| formula | space group | system | experiment | functional | computed minimum direct energy gap [eV] |
|---|---|---|---|---|---|
| Al3GaO6 | Pc | -1% uniaxial strain along [010] | Al3GaO6 (alloy, R-3c): band gap 7.88 eV (film, XPS energy-loss onset) | LMBJ | 6.596 |